At the PBEsol level, rhodium tungsten oxide (Rh2WO6) (P42/mnm) shows a modulus of elasticity in shear of 77 GPa and a Young's modulus of elasticity of 210 GPa.
At the r2SCAN level, lanthanum silver antimonide (LaAgSb2) (P4/nmm) shows a cell volume per atom of 26.9 Å³ per atom.
In the lab, In0.75Ga0.25P (P63mc) shows a band gap of 1.6 eV (nanostructure, 10 K, photoluminescence assigned to band-to-band emission). According to DD-r2SCANH with spin-orbit coupling, ordered In0.75Ga0.25P (P-43m) has a computed E_gap of 1.67 eV.
At the r2SCAN+rVV10 level, a V_Cu^{0} center in stannite-type Cu2HgGeTe4 (at the Cu-rich extreme) shows an energy of formation of 0.25 eV.